When Al₂InP₃ (P3m1) (P = 8 GPa) is calculated with PBEsol, the calculated smallest direct gap is 2.103 eV.

When Al2Ga2P2AsSb (Cm) (-1.5% biaxial strain in the (100) plane) is calculated with HSE06@PBE, the calculated smallest direct gap is 1.337 eV.

When HfO₄Sn (Cmmm) is calculated with PBE, the calculated smallest direct gap is 2.200 eV.

We ran GW (G0W0 from PBE) on cubic perovskite Br₃CsSn (biaxial ε∥ = +2.4%, (001) plane) and found that its calculated smallest direct gap is 1.110 eV.

We ran PBE on ClKO₄ (F-43m) (P = 1.5 GPa) and found that its calculated smallest direct gap is 5.298 eV. Experiment gives ClKO4 (Pnma) at ambient pressure a band gap of 6.0 eV (approximate value).

We ran PBEsol on KMgBi (P4/nmm) (+1.5% shear strain between [100] and [001]) and found that its calculated smallest direct gap is 0.463 eV. Experimentally, unstrained KMgBi (P4/nmm) has a band gap of 0.02 eV (single crystal, 5.2 K, scanning tunnelling spectroscopy).

We ran HSE06 on GaO₆Y₃ (R3) and found that its calculated smallest direct gap is 5.794 eV. Measurements on GaO6Y3 (Cmc21) find a band gap of 5.49 eV (powder, UV-visible absorption).

When BiCl₄Li (C2/m) is calculated with HSE06@PBE, the calculated smallest direct gap is 4.032 eV.

We ran LDA on Hf3N4 (Fd-3m) and found that its calculated smallest direct gap is 0.876 eV. As measured, Hf3N4 (cubic (c-Hf3N4), I-43d) has a band gap of 1.8 eV.

When BaSrZr2O6 (P4/mmm) is calculated with HSE06@PBE, the calculated smallest direct gap is 5.400 eV.

We ran GW (G0W0 from PBE) on FeIP (Pmn2₁) (under uniaxial strain of +1% in the [010] direction) and found that its calculated smallest direct gap is 0.786 eV.

When GeO₄Ti (P2₁/c) is calculated with PBE, the calculated smallest direct gap is 1.468 eV.

We ran RPBE on Li₂O₆TiW (R3) and found that its calculated smallest direct gap is 3.005 eV.

When antifluorite Na2Se (Fm-3m) (+1% biaxial strain in the (110) plane) is calculated with GW (G0W0 from PBE), the calculated smallest direct gap is 3.462 eV.

We ran LDA on In2AlN3 (P3m1) and found that its calculated smallest direct gap is 0.174 eV.

When GeSn2N4 (Pm) is calculated with HSE06@PBE, the calculated smallest direct gap is 1.421 eV.

We ran B3PW91 on Cd₂STe (P3m1) and found that its calculated smallest direct gap is 1.076 eV.

When LiPZn (F-43m) (+2% biaxial (001) strain at constant perpendicular cell length) is calculated with HSE06@PBE, the calculated smallest direct gap is 2.095 eV.

When a freestanding sheet of BiGeSbTe₄ (uniaxially strained in-plane by +1%, normal to a shortest lattice vector) is calculated with HSE06, the calculated smallest direct gap is 0.752 eV.

We ran PBEsol on GaIn₂P₃ (Imm2) ([010], [100] shear strain component = +3.38%) and found that its calculated smallest direct gap is 0.746 eV.

We ran HSE06@PBE on a sheet of PbCl2 and found that its calculated smallest direct gap is 4.681 eV.

When O₃SrZr (P4mm) is calculated with PBE0@PBE, the calculated smallest direct gap is 6.324 eV.

We ran PBE+D3 on AlGa₅P₆ (Cm) (-3% strain along [010], no Poisson relaxation) and found that its calculated smallest direct gap is 1.755 eV.

When perovskite CdCsF₃ (under uniaxial strain of -1% in the [110] direction) is calculated with PBE0@PBE, the calculated smallest direct gap is 7.485 eV.

When Ag₃Br₂I (I4/mmm) is calculated with HSE06@PBE, the calculated smallest direct gap is 3.671 eV.

We ran GFN1-xTB (tight binding) on 2H-CSi (P6₃mc) (biaxial ε∥ = +1%, (0001) plane) and found that its calculated smallest direct gap is 4.262 eV. Measurements on unstrained CSi (3C, F-43m) find a smallest direct gap of 6.0 eV (298 K).

We ran GLLB-SC on SI (Aea2) and found that its calculated smallest direct gap is 2.540 eV.

We ran r2SCAN+D3(BJ)-ATM on pyrochlore Lu₂O₇Ti₂ (Fd-3m) and found that its calculated smallest direct gap is 3.137 eV.

We ran B3LYP on MoSeTe (R3m) ([1-100], [11-20] shear strain component = +2.25%) and found that its calculated smallest direct gap is 2.332 eV.

We ran HSEsol on Cu₂O (Pn-3m) and found that its calculated smallest direct gap is 2.097 eV. As measured, Cu2O (Pn-3m) has a band gap of 2.06 eV (cuprite).

When BaCaO₆Ti₂ (Fm-3m) is calculated with PBE, the calculated smallest direct gap is 1.892 eV.

When Br₂Cs₂Na₂O (I4/mmm) (using the Rb₂Na₂OBr₂ cell parameters) is calculated with HSE06@PBE, the calculated smallest direct gap is 2.157 eV.